1. CFe2ScV [P4/mmm]: DFT (PBEsol) (remark: doubtful) volume 11.5 Å³/atom
2. MgO16P4Si2Zn [C2/m]: r2SCAN meta-GGA volume 10.0 Å³/atom
3. Au2ZnSiS3Se [Cm]: PET-OMat-S (machine-learned potential) volume 23.7 Å³/atom
4. Ba6Bi3N2 [I4/mmm]: r2SCAN meta-GGA volume 37.7 Å³/atom
5. Ga4NP3 [P3m1], +2% uniaxial strain along [1-100]: DFT-LDA volume 18.0 Å³/atom
6. C16H20S2 [P-1]: HSE06+D3(BJ) (remark: doubtful: the cell isn't fully relaxed) volume 9.2 Å³/atom
7. rhombohedral AlBiO3, -1% biaxial strain parallel to (11-20): r2SCAN meta-GGA volume 10.9 Å³/atom
8. Pd5Ag [C2/m], -1% biaxial strain in the (001) plane: EAM (force field) volume 14.9 Å³/atom
9. ordered Sn0.5Si3.5C [Cm]: DFT (PBEsol) volume 16.9 Å³/atom
10. Ni4Ta3 [I4/mmm]: EAM (force field) (remark: doubtful: it relaxed to a cell whose proportions differ from the given one's by over 8%) volume 13.5 Å³/atom
11. CuFe2Zr3 [P4/mmm]: EAM (force field) volume 15.8 Å³/atom
12. Pb3S4Sn [C2/c], -1% uniaxial strain parallel to [001]: HSE06 hybrid DFT volume 26.0 Å³/atom
13. TiHf2VO8 [C222], +1% biaxial strain in the (100) plane: r2SCAN meta-GGA volume 12.7 Å³/atom
14. Sr2Mo2CP2 [C2/m], -1% biaxial strain in the (100) plane: r2SCAN meta-GGA volume 19.9 Å³/atom
15. BaCoRhSn2 [P4/nmm]: r2SCAN meta-GGA volume 22.4 Å³/atom
16. CdMn2O4 [Imma]: HSE06 hybrid DFT volume 11.9 Å³/atom
17. CoFe [C2/m], +3% biaxial strain parallel to (001): EAM (force field) (remark: doubtful: this method may have relaxed the cell to another structure than the given one) volume 11.2 Å³/atom; vs measured: unstrained CoFe (Pm-3m): volume = 11.66 Å³/atom (diffraction)
18. C18H10F6 [P-1]: HSE06+D3 volume 10.3 Å³/atom; vs measured: volume = 10.45 Å³/atom (183 K, diffraction)
19. FeSeTe [P2/m]: DFT (PBEsol) volume 18.3 Å³/atom
20. HfO6SrTe [P312]: DFT (PBEsol) volume 14.7 Å³/atom
21. O8Ru2TaV [Imm2], +1.2% biaxial strain parallel to (010): PET-MAD-S 1.6 (machine-learned potential) volume 10.8 Å³/atom
22. Co3MoRuTi [R3m]: PET-OMat-S (machine-learned potential) volume 12.9 Å³/atom
23. Hg2Zn3Se4Te [R3m], at 4 GPa: SevenNet-l3i5 (machine-learned potential) volume 25.7 Å³/atom
24. TaW2Mo3Co7 [R3m]: r2SCAN meta-GGA volume 13.0 Å³/atom